Calculated properties

Calculations on Rb3AsSe4 (space group I-43m) with GW (G₀W₀@PBE) yield a theoretical minimum vertical band gap of 3.076 eV.

Calculations on Cs2SeCl4Br2 (space group I4/mmm) with PET-OMat-S+D3(BJ) (machine-learned potential) yield a polycrystalline shear modulus in the Voigt-Reuss-Hill approximation of 7.08 GPa, a VRH-averaged elastic modulus E of 17.70 GPa, an elastic constant C11 of 21.62 GPa, an elastic constant C12 of 6.53 GPa, an elastic constant C13 of 8.76 GPa and an elastic constant C33 of 15.61 GPa.

Calculations on Ag2ZnSnS4 (space group I-42m) (+1.5% biaxial strain in the (001) plane) with DFT-PBEsol (remark: without LO-TO splitting) yield a highest phonon wavenumber at q = 0 (without LO–TO splitting) of 321 cm-1.

Calculations on tetragonal Hf2InZn (space group P4/mmm) with MGGAC yield a density of states within about 0.2 eV of the Fermi energy of 0.801 states/eV per atom and a mean carrier speed at the Fermi energy of 3.243 10⁵ m/s.

Calculations on tetragonal BaFScSe2 (space group P4/mmm) with DFT (r2SCAN) (remark: without LO-TO splitting) yield a highest phonon wavenumber at q = 0 (without LO–TO splitting) of 356 cm-1.

With DFT (r2SCAN), we obtain for monoclinic Mo2Ni6Ru3W (space group C2/m) (-3.6% biaxial strain parallel to (001), zero out-of-plane strain) a density of states within about 0.4 eV of the Fermi energy of 0.763 states/eV per atom, a total energy per atom referenced to zero strain of 75.64 meV atom⁻¹ and an average in-plane stress (tensile positive) of -29.80 GPa.

With DFT (r2SCAN), we obtain for cubic CsLiO4Te (space group F-43m) a D_calc of 3.571 g/cm^3, an average distance from each atom to its closest neighbor of 2.065 Å, a cell length a of 8.511 Å and a Te-site bond length averaged over the 4 nearest neighbours of 1.808 Å.

With PBEsol+SOC, we obtain for cubic GaInLaY (space group F-43m) an atomic volume of 25.7 A^3/atom.

With DFT (LDA), we obtain for cubic CaGeMg (space group F-43m) a theoretical minimum vertical band gap of 1.159 eV.

Calculations on cubic Rh2Zn (space group Fd-3m) (using the MgRh2 cell parameters) with OFR2 yield a largest on-site spin moment of 0.000 μ_B.

With DFT-PBEsol, we obtain for In2TeS (space group Pmn21) a formation energy per atom of -0.36 eV atom⁻¹.

With MACE-MPA-0 (machine-learned potential), we obtain for trigonal O6OsRuSr (space group P312) a polycrystalline transverse sound velocity of 2.295 km s⁻¹ and a Debye temperature (elastic) of 313.2 K.

Calculations on Sc2N (space group P63mc) with BEEF-vdW yield a formation energy per atom of -1.23 eV atom⁻¹.

Calculations on tetragonal Cu2V3 (space group I4/mmm) with DFT-PBEsol (remark: without LO-TO splitting) yield a highest phonon wavenumber at q = 0 (without LO–TO splitting) of 319 cm-1.

With HSE12, we obtain for orthorhombic Ag2S2Se2SnZn (space group Fmm2) a theoretical minimum vertical band gap of 1.224 eV and a directionally averaged hole effective mass (harmonic mean) of 0.351 m0.

With DFT-PBEsol, we obtain for rhombohedral CHf2Mg (space group R3m) a formation energy per atom of -0.50 eV atom⁻¹.

Calculations on monoclinic Ge3NiSe2Te2 (space group Cm) (using the SnGe3Se2Te2 cell parameters) with hybrid DFT (HSE06) yield a theoretical energy band gap of 0.00 eV.

Calculations on triclinic Ag2BaHfSSe3 (space group P1) with PET-OMat-S+D3(BJ) (machine-learned potential) yield a polycrystalline shear modulus in the Voigt-Reuss-Hill approximation of 12.21 GPa, a VRH-averaged elastic modulus E of 32.91 GPa, a highest Gamma-point phonon wavenumber of the calculated cell of 351.4 cm-1, a formation energy referenced to the I222 phases of BaAg2HfSe4 and BaAg2HfS4 of 2.227 meV atom⁻¹, a νH of 0.348 and a polycrystalline longitudinal sound velocity of 2.904 km s⁻¹.

Calculations on Ga6Se5S (space group P3m1) with HSE06+D3(BJ) yield a bulk modulus B of 38 GPa.

With r2SCAN+D3(BJ), we obtain for trigonal Mo3Se7TaTe (space group P3m1) an atomic volume of 21.4 A^3/atom.

Calculations on trigonal As2Cu3Y (space group P-3m1) (using the YCu3P2 cell parameters) with DFT (r2SCAN) yield a density of states within about 0.2 eV of the Fermi energy of 0.071 states/eV per atom.

With MACE-MPA-0 (machine-learned potential), we obtain for rhombohedral Cu4P3Rb (space group R-3m) an elastic constant C44 of 25.87 GPa, a νH of 0.298, a polycrystalline longitudinal sound velocity of 4.447 km s⁻¹, a polycrystalline transverse sound velocity of 2.386 km s⁻¹ and a Debye temperature (elastic) of 299.9 K.

Calculations on monoclinic Ag2S2SeSiTeZn (space group Cm) with hybrid DFT (HSE06) yield a CBM effective mass of 0.18 m0.

With hybrid DFT (HSE06), we obtain for tetragonal KNbO3 (space group P4mm) (-1.5% [001] uniaxial strain) (remark: without LO-TO splitting) a highest phonon wavenumber at q = 0 (without LO–TO splitting) of 635 cm-1. As measured, unstrained KNbO3 (orthorhombic perovskite, Amm2) has a highest zone-centre phonon of 602 cm⁻¹ (ceramic, 300 K, Raman scattering).